Calculated properties

According to r2SCAN+D3(BJ)-ATM+SOC, Cu2InGaTe4 (I-42m) (+1.5% biaxial strain in the (001) plane) (remark: doubtful: the gap is so narrow that the bands may be crossed or inverted) has a computed smallest direct gap of 0.059 eV. In experiments on Cu2InGaTe4 (alloy, I-42d), the band gap is 1.27 eV (film, optical absorption).